DFT results

Calculations on LiPSe2 (Cc) with PBE (remark: doubtful) yield a total (electronic + ionic) dielectric constant of 13.6. With PBEsol, we obtain for the (1 0 0) face of YAgTe2 (P-42_1m) (thickness t = 6.9 Å) a surface energy per unit area of 0.42 J m⁻². With mBJ, we obtain for Al4TaNb3O16 (Immm) an electron band mass of 1.21 mₑ. With PBE, we obtain for a neutral C monovacancy (v_C) (next to 1 Ga and 3 V) in GaVC2 (R3m) (28-atom supercell) a mean outward relaxation of the nearest neighbours around the defect of 0.003 Å and a maximum change in position of a host atom of 0.082 Å. With HSE06@PBE, we obtain for GeSi3O8 (P-4) a computed E_gap of 7.11 eV. With r²SCAN+rVV10, we obtain for MgMn6Sn3Ge3 (P-6m2) (remark: doubtful: it includes the strain energy of another functional's geometry) a ΔH_mix relative to MgMn6Sn6 (P6/mmm) and MgMn6Ge6 (P6/mmm) of 60.16 meV per atom. With HSE03, we obtain for rock-salt stannous selenide (Fm-3m) (remark: doubtful: the gap is so narrow that the bands may be crossed or inverted) a computed Eg (direct) of 0.028 eV. Measurements on SnSe (orthorhombic layered, Pnma) find a smallest direct gap of 1.06 eV (single crystal, 300 K, spectroscopic ellipsometry). Calculations on the (110) surface of CoPt2Ni (Pmmm) (6.4 Å film) with PBEsol yield a net spin moment of 0.90 μ_B/atom. Calculations on the (11-20) face of distrontium nitride (R-3m) (thickness t = 5.7 Å) with PBE yield a DOS within ~0.2 eV of EF of 0.635 states/eV per atom. With LAK, we obtain for alpha-cristobalite-like CO2 (P41212) a computed widest DOS gap near the Fermi level EF of 7.622 eV and a computed occupied-unoccupied gap of 7.622 eV. Calculations on Pt-site In (In_Pt) in sudovikovite (platinum(IV) selenide) (1 out of 9) with PET-OMat-S (machine-learned potential) (remark: doubtful: it includes the strain energy of another functional's geometry) yield a substitution energy E_sub of 0.41 eV. With r2SCAN, we obtain for a neutral C-on-Si antisite (site 2 of 2) in SnSi5C6 (P31m) (36-atom cell) a computed widest DOS gap near the Fermi level EF of 2.564 eV and a computed occupied-unoccupied gap of 2.564 eV. With optB88-vdW, we obtain for TiW (Cmmm) a DOS within ~0.2 eV of EF of 1.421 states/eV per atom and a mean Fermi speed of 4.055 10⁵ m/s. Calculations on the (11-20) face of Mg3ZnS4 (P-6m2) (thickness t = 6.3 Å) with PBEsol yield a valence band maximum below the vacuum level of 5.68 eV. Calculations on the (0 0 1) face of B20 cobalt monogermanide (thickness t = 4.6 Å) with PET-OMat-S (machine-learned potential) yield a surface energy per unit area of 1.24 J m⁻². Calculations on a freestanding sheet of ReWS4 (Pm) (2 layers thick) with LDA (VWN) yield a computed E_gap of 0.00 eV. Calculations on the (11-20) face of NaHFCl (R3m) (thickness t = 10.2 Å) with PET-MAD-S 1.6+D3(BJ) (machine-learned potential) yield a surface energy per unit area of 0.19 J m⁻². Calculations on caesium tin iodide (R-3m) with HSEsol yield a computed E_gap of 0.63 eV. With r²SCAN+D3(BJ), we obtain for a sheet of ScInSe3 (P3m1) (1 layer) a cleavage energy of 0.38 J m⁻². With PBE, we obtain for the (0 1 0) face of CuInSSe (Cc) (thickness t = 12.1 Å) a surface energy per unit area of 0.34 J m⁻². With PBEsol, we obtain for the (0 1 0) face of TiPdSi2 (Pmc2_1) (thickness t = 14.3 Å) a work function φ of 4.72 eV. With PBEsol+D3, we obtain for the (1 0 0) face of KH2N (P4_2/ncm) (thickness t = 12.4 Å) a valence band maximum below the vacuum level of 3.43 eV. Calculations on the (1 1 0) face of tetrataenite (NiFe) (thickness t = 10.5 Å) with PBEsol yield a DOS within ~0.2 eV of EF of 0.861 states/eV per atom and a maximum local spin moment of 2.913 μ_B. Calculations on Se-site Cl (Cl_Se) in CdZnSeTe (R3m) (1 out of 7) with PBE yield a unit cell dimension a of 4.406 Å, a cell length c of 21.51 Å, a doped-site bond distance d_avg, averaged over the 4 nearest neighbours of 2.792 Å and a lattice volume change on a per-atom basis of 1.731 %.